Calculated properties

| compound | symmetry | case | method | remark | result | expt. |
|---|---|---|---|---|---|---|
| AlB2N2P | No. 119 | - | SevenNet-0 (machine-learned potential) | doubtful: it relaxed to a cell whose proportions differ from the given one's by over 8% | average volume per atom 9.1 A^3/atom | - |
| ordered Ga0.5Al0.5N | No. 166 | +1.6% uniaxial deformation along [0001] | GW (G₀W₀@PBE) | - | computed smallest valence-to-conduction band gap at the same k-point 4.066 eV | - |
| CaCo2Ge2 | I4/mmm | - | PET-OMAD-S (machine-learned potential) | - | single-crystal elastic constant C44 67.05 GPa; Poisson's ratio (Hill) 0.251; longitudinal sound velocity vl (polycrystalline) 5.411 km s⁻¹; polycrystalline shear wave velocity 3.121 km s⁻¹; elastic Debye temperature θD 412.9 K | - |
| RuIrGeV | No. 99 | - | PBEsol | without LO-TO splitting | highest optical phonon frequency at Γ 299 cm^-1 | - |
| W | - | - | r2SCAN | - | mean density of states in a window of roughly ±0.4 eV centred on EF 0.417 states/eV per atom; free-carrier plasma energy averaged over all directions 7.519 eV; direction-averaged resistivity scaling figure of merit (ρ0λ) 8.895 10⁻¹⁶ Ω m² | plasma energy 6.41 eV (Drude fit by eye to infrared optical constants); W (Im-3m): product of resistivity and mean free path 10.1 10⁻¹⁶ Ω m² (film, by Fuchs' model, Fuchs-Sondheimer fit of resistivity against thickness) |
| ZrTaSi2 | P4/mmm | - | PW91 | - | average volume per atom 18.2 A^3/atom | - |
| TiSiC2 | P3m1 | - | TPSS | - | directionally averaged hole effective mass (harmonic mean) 0.340 m0 | - |
| PtPdGe | No. 119 | - | PBEsol | - | electrical resistivity at 300 K 6.1 μΩ cm | - |